Computed values

## B3 AlAs, silicon interstitial (Si$_\text{i}$)
r²SCAN with HSE06 band edges results
remark: a lower state may be missing; a charge may not be stable
ε(1+/2+) − E$_{v}$: 1.25 eV
E$_{c}$ − ε(1+/2+): 0.84 eV
ε(0/1+) − E$_{v}$: 1.34 eV
E$_{c}$ − ε(0/1+): 0.75 eV
ε(1-/0) − E$_{v}$: 1.98 eV
E$_{c}$ − ε(1-/0): 0.11 eV

## gas-phase ion-pair formation e⁻ + NEt3 → CH3CH2N(CH2)CH2CH3⁺ + CH3⁻ + e⁻, parent molecule: triethylamine
ωB97M-V//ωB97X-D3(BJ) results
remark: not checked against measurements
E$_{th}$ (thermochemical, 0 K): 8.57 eV

## a-In–Ga–Zn–O with cation ratio In:Ga:Zn = 3:1:2, Zn atom (bonded to 5 O; 3.96 Å from the defect) at interstitial H (charge +1; as a hydroxyl; nearest metals In at 2.6 Å, In at 2.7 Å, In at 2.8 Å, Ga at 2.8 Å and In at 2.9 Å)
DFT (r2SCAN) results
remark: not checked against measurements; a learned potential made the glass; without the cell's charged background, about 0.2 eV higher per unit of positive charge; with the core hole its sign may differ
initial-state Zn 1s core-level binding energy shift relative to the Zn average in the defect-free film: -0.02 eV
initial-state Zn 1s core-level shift (CLS) from the same atom's binding energy in the pristine structure: 0.06 eV

## rupture of the Si–N linkage of SiF$_{3}$-NHSiH$_{3}$, a molecular model of silicon nitride, by F⁻ together with NH$_{4}$⁺ in aqueous medium, extra explicit H2O: 3, etchant: 1 mol/L, preassociated, mechanism: associative
r²SCAN-D4/SMD//B3LYP-D4 results
remark: this method missed its lab check
ΔG(INT4) vs. separated reactants (adduct, 25 °C): -56.7 kJ mol⁻¹
relative free energy ΔG of the Si–N bond-breaking transition state TS5 at 25 °C (separated reactants taken as zero): -37.2 kJ mol⁻¹
ΔG of the product complex vs. separated reactants (25 °C): -57.7 kJ mol⁻¹

## single Mo impurity on a lattice site in the uppermost plane of the stepped (211) surface of Ir
RPBE on rescaled rev-vdW-DF2 geometries results
remark: the same calculation in rev-vdW-DF2 missed its lab check on pure metals
Mo_Ir defect formation energy with chemical potentials from solid Mo and solid Ir: -0.47 eV
segregation energy relative to the equivalent site 4.6 Å below the surface (negative if this site is favored): 0.61 eV

## a-SiO$_{2}$ (4.1 OH/nm²), reaction O-H* + Hf(NEtMe)4 → O-Hf(NEtMe)3* + HNEtMe (Hf(NEtMe)4 = tetrakis(ethylmethylamido)hafnium) at a full inhibitor layer of (dimethylamino)trimethylsilane (bound by SiMe3(NMe2) + H* → SiC3H9* + C2H7N; 2.8 per nm²), surface cell area 1.45 nm²
HSE06-D3(BJ)//r²SCAN+rVV10 results
remark: not checked against measurements; an unconfirmed saddle; one patch of a glass that a learned potential made; the slab has a lower form
transition-state level, with the zero of energy at the separated reactants: 1.20 eV
transition-state energy relative to the adsorbed state: 1.97 eV

## amorphous InGaZnO4, Ga atom (bonded to 4 O; 3.73 Å from the defect) at an O vacancy holding one H (charge -1; as H on metal; the missing O was bonded to 2 In, 1 Ga and 1 Zn; nearest metals Zn at 1.6 Å, Ga at 2.2 Å, In at 2.4 Å, Ga at 3.1 Å and In at 3.3 Å)
HSE06 on r²SCAN geometries results
remark: such values missed their lab check; a learned potential made the glass; metals trap two of the electrons, and in HSE06 such forms are almost never as stable as charge +1
⁷¹Ga C_Q: 22.0 MHz

## clean W(110), tricarbonyl(trimethylenemethane)ruthenium adsorbed on a full inhibitor layer of aniline (bound by aniline → C6H6N* + ½ H2; 2.0 per nm²), less one molecule per cell,, 1.48 nm² surface unit cell, gas-phase pressure of 10 Pa
transition-state theory on r²SCAN+rVV10 results
remark: not checked against measurements; the adsorbed molecule has taken so much charge that it has all but reacted; with estimated vibrations
log10 of the fractional coverage of physisorbed or chemisorbed intact molecules in equilibrium with the gas at 250 °C, not counting reactions: 0.0

## SiClI$_{2}$_ads → SiClI_ads + I_ads on silicon-terminated NiSi$_{2}$(111)
r²SCAN+rVV10//rev-vdW-DF2 results
remark: the same calculation in rev-vdW-DF2 missed its lab check
activation energy from the adsorbed reactant: 0.68 eV

## gaseous Mo(C4H6)(CO)2, name: (butadiene)dicarbonylmolybdenum
ωB97M-V without VV10//ωB97X-D3(BJ) results
remark: not checked against measurements
electronic contribution to the mean static polarizability: 18.1 Å3

## β-phase Si$_{3}$N$_{4}$ (0001) surface with areal densities of 6.0 NH$_{2}$/nm² and 6.0 NH/nm², band of the C-O stretch of CO bonded to Mo (the higher in wavenumber of 2 such; one mode per cell) at the reacting site after the step Mo(CO)6 → Mo(CO)5* + CO, 1.5 nm² surface cell
DFT (PBEsol) results
remark: such values missed their lab check in r2SCAN+rVV10; the product may have lower forms
harmonic vibrational frequency: 2083 cm⁻¹

## Ca$_{5}$Pd$_{6}$Ge$_{6}$ in Im$\bar{3}$m
DFT (r2SCAN) results
a-axis length: 8.775 Å
measured: a = 8.776 Å (293 K, diffraction)

## Si(100)-(2×1):F with one F on each dimer atom, etch step F2(g) → F (on a further Si) + F (on the site's own Si and its neighbour Si), with the surface's Si-Si parted (the first reaction of F2 near the Si-O back bond of (*O)(*Si)(*SiF)SiF; O inserted in one of its back bonds), 1.18 nm² supercell
transition-state theory on rev-vdW-DF2//r²SCAN+rVV10 results
remark: r2SCAN+rVV10 missed its lab check on barriers; another bond may react more easily
lg(r/s⁻¹) per free surface site at 25 °C, starting from the gas at a pressure of 1 Torr: 4.8
lg(r/s⁻¹) per free surface site at 250 °C, starting from the gas at a pressure of 1 Torr: 4.4
lg(r/s⁻¹) per free surface site at 600 °C, starting from the gas at a pressure of 1 Torr: 4.3

## threefold-coordinated Ge atom with one dangling bond and three Ge neighbours, near the interface between GeO$_{2}$ and Ge(111), Ge side of interface 1, d = 1.0 Å
hybrid DFT (HSE06) results
remark: one site in one model
net spin polarization N↑ − N↓ in charge state 0: 1 Bohr magnetons
nearest-neighbor distance of the Ge atom, to Ge, charge state 0: 2.427 Å
IAO partial charge on Ge (charge state 0): 0.07 e
Hirshfeld spin on the main spin-bearing atom, Ge, q = 0: 0.52 Bohr magnetons

## CuAu-type InGaAs$_{2}$, substitutional hafnium impurity at the gallium site (Hf$_\text{Ga}$), In and Ga in alternate (001) planes (the real alloy is mostly random), charge +1, atom: In with 4 As at 2.62 to 2.66 Å, 4.2 Å from the defect
PBEsol ΔSCF on r²SCAN geometries results
remark: such values missed their lab check, which had only other elements; one k-point can split like atoms by about 0.3 eV
In 3d binding energy shift with respect to the pristine bulk: 0.23 eV

## substitutional F on the O site in amorphous In-Zn-O (In:Zn = 2:1), fourfold oxygen site, In–O bonds of 2.13, 2.17, 2.18 and 2.24 Å before substitution, ε$_{F}$ at the CBM, ½F$_{2}$ and ½O$_{2}$ as references
DFT (r2SCAN) results
remark: a learned potential made the glass; not checked against measurements; one site in one model; in a larger cell the conduction band may take its electrons; includes a lasting rearrangement of the glass
charged-state formation energy (q = -1): 1.47 eV

## substitutional N on the O site in amorphous In-Zn-O (In:Zn = 1:5), fourfold oxygen site, Zn–O bonds of 1.96, 1.99, 2.01 and 2.09 Å before substitution, ε$_{F}$ at the CBM, ½N$_{2}$ and ½O$_{2}$ as references
hybrid DFT (HSE06) results
remark: a learned potential made the glass; not checked against measurements, and a related check on crystals missed; one site in one model
charged-state formation energy (q = +1): 4.96 eV
charged-state formation energy (q = -1): 3.89 eV

## W vacancy in free-standing monolayer 2H-WS$_{2}$ under 4% biaxial tensile strain
hybrid DFT (HSE06) results
remark: such values missed their lab check
ε(1-/0) − E$_{v}$: 0.80 eV
E$_{c}$ − ε(1-/0): 0.57 eV
ε(0/-1) − E$_{vac}$: -5.08 eV
ε(2-/1-) − E$_{v}$: 1.69 eV
E$_{c}$ − ε(2-/1-): -0.31 eV
ε(-1/-2) − E$_{vac}$: -4.20 eV

## electron-induced dipolar dissociation of gaseous NO$_{2}$ into O⁻ and NO⁺
ωB97M-V//ωB97X-D3(BJ) results
remark: not checked against measurements
E$_{th}$ (thermochemical, 0 K): 10.98 eV

## Si$_{2}$N$_{2}$O in Cmc2$_{1}$, pair made of an oxygen vacancy and antisite nitrogen on the oxygen sublattice (V$_\text{O}$–N$_\text{O}$), charge 0, spin 1/2, about Cs symmetry, nucleus: Si with 1 O at 1.63 Å and 3 N at 1.72 Å, 4.16 Å from the atom with the most spin, mean of 2 alike
hybrid DFT (HSE06) results
remark: the isotropic part lacks core polarization
isotropic part of the ²⁹Si hyperfine tensor: -6.30 MHz
axial spin-dipolar term b of the ²⁹Si A-tensor (A∥ = a$_{iso}$ + 2b): -0.82 MHz

## COOH adsorbed on Ru(0001) precovered with 1.3 (EtCp) per nm², 1.59 nm² cell
optB88-vdW//rev-vdW-DF2 results
remark: the same calculation in rev-vdW-DF2 missed its lab check on clean surfaces; the clean surface's cell may differ in width
E$_{ads}$ − E$_{ads}$(clean surface), positive if weaker: -0.16 eV

## Li$_{2}$PdGa in F$\bar{4}$3m, single-crystalline, specularity parameter p = 0, average over crystal orientations
r²SCAN + a Boltzmann size-effect model results
remark: not checked against measurements; its bulk resistivity comes from a calculation that missed its lab check
resistivity of a 5 nm wide square wire at 295 K: 24.5 μΩ cm
resistivity of a 10 nm wide square wire at 295 K: 16.5 μΩ cm
resistivity of a 20 nm wide square wire at 295 K: 12.4 μΩ cm
resistivity of a 50 nm wide square wire at 295 K: 10.0 μΩ cm

## intermediate of the gas-phase ligand exchange Ir(MeCp)(chd) + AlCl3 → Ir(chd)Cl + Al(MeCp)Cl2, singlet, with both the old and the new bonds; chd: 1,3-cyclohexadiene
PBE0-D3(BJ)//ωB97X-D3(BJ) results
remark: not checked against measurements
enthalpy minus the summed enthalpies of the isolated reactants, all at 298 K: -17.2 kJ mol⁻¹

## Si$_{3}$Ge (P-4m2) doped with 2.5×10²⁰ cm⁻³ phosphorus (0.694% of the Si sites), ordered alloy, periodic array of neutral dopants, site beside 4 Si, at the undoped r2SCAN lattice, site symmetry -42m, no spin-orbit coupling
TASK on r²SCAN geometries results
remark: not checked against measurements; another form is close in energy, and other methods may prefer it
penetration of the Fermi level into the rigid conduction band of the undoped host filled with as many electrons: 0.297 eV
Fermi-level density of states N(E$_{F}$) for the same number of electrons in rigid host bands: 2.2e+21 per eV per cm³